Task: estimate the r²SCAN0 result for ordered GeZr0.5Ti0.5O3 in No. 99.
Answer: theoretical direct band gap 4.979 eV

Q: What does HSE06@PBE give for beta-trilithium antimonide?
A: The theoretical direct band gap is 2.996 eV.
When Li3Sb (Fm-3m) is measured, the smallest direct gap is 3.1 eV (film, optical).